crystal, symmetry, system, experiment, method, result
NiCuSb2, P-3m1, biaxially strained by -2% in the (11-20) plane, unstrained NiCuSb2 (P-3m1): volume = 18.26 Å³/atom (diffraction), SCAN+rVV10, mean atomic volume 17 A^3/atom
Pb3SnSeTe3, P4/mmm, biaxially strained by +3% in the (001) plane, -, DFT (LDA), lowest q = 0 optical phonon frequency ν_opt (minus sign if imaginary) -55.74 cm⁻¹